- GaNbF₈ (#65): DD-RSH-CAM theoretical electronic band gap 9.02 eV
- ZrPd2Cu (I4/mmm): HSE06 hybrid DFT density of electronic states g(E) within roughly 0.2 eV on either side of the Fermi level 0.322 states/eV per atom, Fermi-surface average of vF 6.420 10⁵ m/s
- Mo₃Se₄ (#166), at the lattice parameters of Bi₃Se₄: SOGGA theoretical electronic band gap 0.00 eV [lab value: unstrained Mo3Se4 (Chevrel phase, R-3): band gap = 0 eV (a metal, no gap)]
- Mg2Hg2Zn3CuS8 (Pm): r2SCAN meta-GGA ΔHf -0.81 eV/atom
- Bi2PbO5 (Cmc21), on the lattice of Bi2GeO5: DFT (PBEsol) threshold energy for strong absorption (10 per micrometer) 1.871 eV, reflectivity R(λ = 589 nm) 27.34 %, real part of the complex refractive index at 589 nm 2.953, extinction coefficient k at 589 nm 0.794, real part of the complex refractive index at 193 nm 2.301, extinction coefficient k at 193 nm 1.987
- GdCdAsO (#129): v2-sregTM magnetic moment 1.75 μB/atom
- Ca (I4/mmm): PET-OMat-S (machine-learned potential) mean atomic volume 42.1 A^3/atom [lab value: Ca (Fm-3m): volume = 43.63 Å³/atom (299 K, diffraction)]
- AgAlSe₂ (silver aluminum selenide) (#115), under biaxial strain of +3% in the (001) plane, other dimensions fixed: PET-MAD-S 1.6 (machine-learned potential) strain energy per atom 15.32 meV per atom, direction-averaged in-plane stress σip (positive for tension) 3.148 GPa
- Fe6AlGe (P-6m2), spins alternating (0001) planes: PBEsol+SOC density of electronic states g(E) within roughly 0.2 eV on either side of the Fermi level 1.319 states/eV per atom, max. atomic spin moment ms 1.537 μB, maximum absolute site-resolved orbital moment m_orb 0.052 μB, total energy with respect to the ferromagnetically initialised solution 102.5 meV per Fe atom
- C₄H₂₄F₁₂N₁₂Zr₂ (#2): PET-MAD-S 1.6 (machine-learned potential) mean atomic volume 10.5 A^3/atom
- Ga₂Al₄P₃As₃ (#8): HSE06 hybrid DFT (remark: doubtful: it includes the strain energy of another functional's geometry) ΔHf -0.61 eV/atom
- PbCd₄Se₅ (#44): HSE06 hybrid DFT mean atomic volume 30.9 A^3/atom
- Cr₇Pb (#139), at the lattice parameters of Cr₇Ga: DFT (PBEsol) (remark: doubtful) bulk modulus B0 280 GPa
- WB4 (Immm), +3.38% shear strain between [100] and [010]: DFT-LDA density of electronic states g(E) within roughly 0.2 eV on either side of the Fermi level 0.085 states/eV per atom
- NbMnSe₅ (#11): HSE06 hybrid DFT (remark: not the ground state; doubtful: it includes the strain energy of another functional's geometry) ΔHf -0.69 eV/atom
- ordered Cd₀.₄Hg₀.₆Te (#119): r2SCAN meta-GGA single-crystal elastic constant C44 19.63 GPa, νH 0.346, longitudinal sound speed in the polycrystalline material 2.918 km/s, transverse elastic wave velocity in the polycrystal 1.414 km/s, ΘD (elastic) 144.0 K
- ordered Y₂GeSe₀.₅S₀.₅ (#160): SevenNet-0 (machine-learned potential) (remark: without LO-TO splitting) maximum zone-center phonon frequency (no LO-TO splitting) 219 cm-1
- AlGa₄NP₄ (#160), (0001) in-plane biaxial strain of -4.5%: DFT-LDA strain energy per atom 51.76 meV per atom, direction-averaged in-plane stress σip (positive for tension) -10.91 GPa
- EuPtGe₃ (#107), [100], [001] shear strain component = +2.25%: DFT (PBEsol) average nearest-neighbour interatomic distance 2.602 Å, shortest Eu nearest-neighbour distance 3.220 Å, maximum distance from Eu to its first-shell neighbors 3.511 Å
- MgTiO3 (I4/m): r2SCAN meta-GGA theoretical smallest valence-to-conduction band gap at the same k-point 4.485 eV [lab value: MgTiO3 (R-3): band gap = 3.7 eV (298 K)]
- SrMnGa₃ (#221): AK13 max. atomic spin moment ms 2.497 μB
- ScGaN2 (Cm): r2SCAN meta-GGA mean atomic volume 10.5 A^3/atom
- RbInMo₂O₈ (rubidium indium molybdate) (#164): HSE06 hybrid DFT cell parameter a 5.861 Å, unit cell dimension c 7.780 Å, theoretical density 3.732 g/cc, average nearest-neighbour interatomic distance 1.891 Å [lab value: a = 5.817, c = 7.623 Å (diffraction)]
- Mn₂FeZnC (#123): DFT (PBEsol) magnetic moment 1.16 μB/atom
- ordered Cd₀.₅Zn₀.₅S (#123), at the lattice parameters of CdZnSe₂: PET-OMAD-S (machine-learned potential) Voigt–Reuss–Hill shear modulus 24.22 GPa, modulus of elasticity (Hill average) 61.65 GPa, single-crystal elastic constant C11 84.58 GPa, single-crystal elastic constant C12 14.92 GPa, single-crystal elastic constant C13 35.71 GPa, single-crystal elastic constant C33 64.51 GPa
- Sn₃Cd₂SeTe₄ (#160): DFT (PBEsol) ΔHf -0.32 eV/atom
- Ba₂SrScO₆ (#225), at 6 GPa: DFT (PBEsol) mean atomic volume 15.4 A^3/atom
- MoO₂ (molybdenum dioxide) (#60): DFT (PBEsol) mean atomic volume 10.7 A^3/atom [lab value: MoO2 (P21/c): volume = 10.83 Å³/atom (diffraction)]
- Cr₂ZnC (#166): r2SCAN meta-GGA cell parameter a 2.815 Å, unit cell dimension c 19.10 Å, theoretical density 6.896 g/cc, average nearest-neighbour interatomic distance 2.121 Å
- Mg2NiO3 (P-3m1): DFT (PBEsol) max. atomic spin moment ms 1.525 μB
- Ni₃P₂ (#127), at 6 GPa: revTPSS density of electronic states g(E) within roughly 0.2 eV on either side of the Fermi level 0.257 states/eV per atom
- Pd₇Ag (#225): GFN1-xTB (tight binding) longitudinal sound speed in the polycrystalline material 3.896 km/s, transverse elastic wave velocity in the polycrystal 1.211 km/s, ΘD (elastic) 162.2 K